DFT results

At the r2SCAN+U level, Bi₂CuO₄ (No. 139) shows a largest spin magnetic moment in an atom-centered sphere of 0.57 μB. In the lab, Bi2CuO4 (P4/ncc) shows an ordered moment of 0.93 μB (for Cu, 1.5 K, neutron powder diffraction).
At the r²SCAN level, BaSr₂MoN₄ (No. 31) shows a volume of 20.2 Å³ per atom.